Simulation summary

MgTe (magnesium telluride) (Pmmn)
functional: DFT (PBEsol)
bulk modulus: 22 GPa

BaSrCa2O4 (barium strontium calcium oxide) (Cmmm)
functional: HSE06 hybrid DFT
remark: doubtful: the cell and its end members may not have kept one structure
energy of mixing from BaSr3O4 and BaCa3O4 in the Cmmm structure: 45.74 meV/atom

alpha-cristobalite SiO2, -1% biaxial strain parallel to (100)
functional: r2SCAN meta-GGA
remark: without LO-TO splitting
highest zone-center phonon frequency: 1200 cm-1
measured: unstrained SiO2 (P41212): highest zone-centre phonon 1196 cm⁻¹ (powder, infrared spectroscopy)

TaPd2 intermetallic (Immm), ε_[001] = -2.25%, uniaxial
functional: r2SCAN meta-GGA
volume: 15.4 Å³/atom
measured: unstrained TaPd2 (Immm): volume 15.36 Å³/atom (diffraction)